According to DFT (r2SCAN), SrZn(SeO3)2 (P21/c) has a shortest Se–O bond length of 1.67 Å, a shortest Zn–O bond length of 1.93 Å and a shortest Sr–O bond length of 2.48 Å.
According to DFT (r2SCAN), AcHS (P6$_{3}$/mmc) has a n(Ac 6d) per atom summed over filled states of 1.8, a n(Ac 5f) per atom summed over filled states of 0.5, a mean energy of the filled actinium 5f states measured from the valence band edge of -1.51 eV, a n(H 1s) per atom summed over filled states of 1.1, a mean energy of the filled hydrogen 1s states measured from the valence band edge of -1.27 eV and a n(S 3p) per atom summed over filled states of 4.6.
According to r2SCAN+rVV10, C10H14CoN8O2 (P-1) has an average net Bader charge per Co atom of 1.47 e, an average net Bader charge per C atom of 1.13 e, an average net Bader charge per O atom of -1.25 e, an average net Bader charge per N atom of -1.41 e and an average net Bader charge per H atom of 0.07 e.
At the r2SCAN+rVV10 shifted to the HSE06 gap level, C4H5N3O5 (P-1) shows a refractive index at 589 nm at 39° to the c axis of 1.45, a n(589 nm) at 23° from the a axis of 1.93 and a refractive index at 589 nm for light polarized at 53° to b of 2.12.
According to r2SCAN+U, inverse trirutile Cr$_{2}$WO$_{6}$ has an average volume per atom of 10.4 A^3/atom. When it is measured, the volume is 10.28 Å³/atom (diffraction).
At the r2SCAN+U level, LaPu2F11 (Ibam) shows an average volume per atom of 17.9 A^3/atom.
According to DFT (r2SCAN), GdAg2Si2 (I4/mmm) has an average volume per atom of 18.6 A^3/atom.
According to r2SCAN+rVV10, C8H10FNO4 (C2) has a formation energy of -0.53 eV atom⁻¹.
At the DFT (r2SCAN) level, Sc$_{5}$Co$_{4}$Pt (P4/mmm) shows a mean imaginary part of the interband dielectric function from 800 to 2500 nm of 20.
At the DFT (r2SCAN) level, Ca$_{2}$PdIn$_{6}$ (P$\bar{3}$m1) shows an unsigned quadrupole coupling constant (QCC) of In of 86.1 MHz and a frequency of the uppermost In NQR line of 13.8 MHz.
According to hybrid DFT (HSE06), Cs2PuO4 (I4/mmm) has a calculated smallest direct band-gap energy E$_{g}$,dir of 2.71 eV.
According to DFT (r2SCAN), SrAgPdF$_{6}$ (P$\bar{3}$1c) has a Curie temperature (Tc) of 233 K, a mean-field estimate of the ordering temperature of 280 K, a Weiss temperature of 280 K and a total magnon bandwidth W$_{mag}$ of 205 meV.